Calculations on 4H-ZnS in P63mc (started as P63mc (form 2)) with GGA-PBEsol yield an average volume per atom of 19.2 Å³ per atom. Experimentally, it has a volume of 19.81 Å³/atom (4-layer polytype, diffraction).
With MACE-MPA-0 (machine-learned potential), we obtain for RuNiCo<sub>2</sub> in R3m, rhombohedral an average volume per atom of 11.9 Å³ per atom.
With revPBE, we obtain for ordered Al<sub>0.75</sub>Ga<sub>0.25</sub>S in I422, tetragonal (pressurized to 3 GPa) an average volume per atom of 20.1 Å³ per atom.
Calculations on hexagonal Rb<sub>3</sub>Sb in P6<sub>3</sub>/mmc, hexagonal (under uniaxial strain of -1.5% in the [1-100] direction) with revPBE+D3 yield an average volume per atom of 51.4 Å³ per atom.
Calculations on D022 TaAl<sub>3</sub> with MACE-MPA-0 (machine-learned potential) yield an average volume per atom of 15.3 Å³ per atom. In experiments on it, the volume is 15.75 Å³/atom (293 K, diffraction).
Calculations on ScNbS<sub>4</sub> in P-6m2, hexagonal with PBE+D3(BJ) yield an average volume per atom of 19.3 Å³ per atom.
With GGA-PBE, we obtain for Mg<sub>3</sub>CO in Cmme, orthorhombic (pressurized to 16 GPa) an average volume per atom of 12.1 Å³ per atom.
With GGA-PBEsol, we obtain for BaGe in Cmcm, orthorhombic (under uniaxial strain of -1% in the [001] direction) an average volume per atom of 31.7 Å³ per atom. When unstrained BaGe (Cmcm) is measured, the volume is 32.45 Å³/atom (diffraction).
Calculations on δ-NbN (pressurized to 7.5 GPa) with optB88-vdW yield an average volume per atom of 10.7 Å³ per atom. When NbN (Fm-3m) at ambient pressure is measured, the volume is 10.57 Å³/atom (diffraction).
With GGA-PBEsol, we obtain for NaLi<sub>3</sub>H<sub>8</sub>N<sub>4</sub> in C2, monoclinic (pressurized to 3 GPa) an average volume per atom of 7.8 Å³ per atom.
Calculations on Ti in Im-3m with GGA-PBE yield an average volume per atom of 17.3 Å³ per atom. As measured, it has a volume of 17.68 Å³/atom (298 K, diffraction).
Calculations on ordered WGe<sub>0.5</sub>Si<sub>1.5</sub> in Amm2, orthorhombic (under uniaxial strain of -2% in the [100] direction) with MACE-MPA-0 (machine-learned potential) yield an average volume per atom of 13.7 Å³ per atom.
With SevenNet-l3i5 (machine-learned potential), we obtain for TiSiO<sub>4</sub> in P-3m1, trigonal an average volume per atom of 20.6 Å³ per atom.
Calculations on PbSn<sub>4</sub>Se<sub>5</sub> in I4/mmm, tetragonal with SCAN yield an average volume per atom of 27.5 Å³ per atom.
With GGA-PBEsol, we obtain for Cu4Mn4PAs3 in Amm2 (-1% biaxial strain in the (001) plane) (remark: not the ground state) an average volume per atom of 12.8 Å³ per atom.
Calculations on HfSi<sub>5</sub>Ge<sub>6</sub> in P-4m2, tetragonal with GGA-PBEsol yield an average volume per atom of 22.5 Å³ per atom.